In experiments on Br3Sb (P212121), the volume is 34.39 Å³/atom (diffraction). Calculations on Br3Sb in R-3 with r2SCAN+rVV10 yield a volume of 35.4 Å³ per atom.
With r2SCAN+rVV10, we obtain for La6Ge2I7 in C2/m a volume of 38.0 Å³ per atom.
Calculations on MoTaTc2 in Fm-3m with DFT (r2SCAN) yield a volume of 15.5 Å³ per atom.
With rev-vdW-DF2, we obtain for Mo4Nb3Pd in Im-3m a volume of 16.2 Å³ per atom.
Calculations on Ba2F2KNbS4 in P-1 with r2SCAN+rVV10 yield a volume of 27.1 Å³ per atom.
Calculations on CoHg2 in P4/mmm with DFT (r2SCAN) yield a volume of 20.1 Å³ per atom.
With DFT (PBEsol), we obtain for AsSr in P-62m a volume of 29.9 Å³ per atom.
With DFT (r2SCAN), we obtain for BiO4Pa in I4_1/amd a volume of 13.7 Å³ per atom.